Computed values

1. tetragonal tungsten silicide (No. 139): SCAN volume per atom 13 Å³ per atom; vs experiment: volume 13.48 Å³/atom (diffraction)
2. In₂Zn₃S₆ (No. 156): HSE06+D3 volume per atom 21 Å³ per atom; vs experiment: volume 22.29 Å³/atom (diffraction)
3. Cs3As (P63cm): r²SCAN volume per atom 48 Å³ per atom; vs experiment: volume 46.77 Å³/atom (293 K, diffraction)
4. CaCuP2O7 (P21/c): revPBE volume per atom 13 Å³ per atom; vs experiment: volume 11.77 Å³/atom (diffraction)